Computed values

According to r²SCAN+rVV10, a random alloy of W0.738Mo0.262S2 in P63/mmc has a volume of 18.1 Å³ per atom.

At the r²SCAN+rVV10 level, a configurationally random alloy of TiSSe in P-3m1, #164 shows a volume of 20.8 Å³ per atom.

According to r2SCAN meta-GGA, Sn3SbF9 in Pbcm has a volume of 17.4 Å³ per atom.

At the r2SCAN meta-GGA level, cubic Sr4Ir6O19 in I23, #197 shows a volume of 13.8 Å³ per atom.

At the r2SCAN meta-GGA level, a configurationally random alloy of Al3.75Ru0.25C3 in R-3m, #166 shows a volume of 11.6 Å³ per atom.

According to r²SCAN+rVV10, monoclinic Sr6RhN in C2/m, #12 has a volume of 37.3 Å³ per atom.

According to r²SCAN+U, a random alloy of Co0.75Zn0.25TiO3 in R-3 has a volume of 10.3 Å³ per atom.

At the r²SCAN+rVV10 level, a configurationally random alloy of Hf0.9Zr0.1S3 in P21/m, #11 shows a volume of 20.5 Å³ per atom.

At the r2SCAN meta-GGA level, orthorhombic CaC2O4 in Pmna, #53 shows a volume of 15.6 Å³ per atom.

At the r²SCAN+rVV10 level, a configurationally random alloy of HgTeS (S content 11.4%) in F-43m, #216 shows a volume of 33.5 Å³ per atom.

At the r²SCAN+rVV10 level, monoclinic BaAs2 in Pc, #7 shows a volume of 29.4 Å³ per atom. In the lab, BaAs2 (Pc) shows a volume of 28.99 Å³/atom (diffraction).

At the r2SCAN meta-GGA level, a random alloy of Al3.5Bi0.5C3 in R-3m (remark: The cell didn't keep the structure that is given, since its atoms moved up to 0.9 Å from their sites, so its values are those of a distorted form) shows a volume of 12.9 Å³ per atom.